C12H24INaO6 (R-3): theory against experiment

Volume
- calculated, r2SCAN+rVV10: 9.09 Å³/atom
- expt.: 9.59 Å³/atom (293 K, diffraction)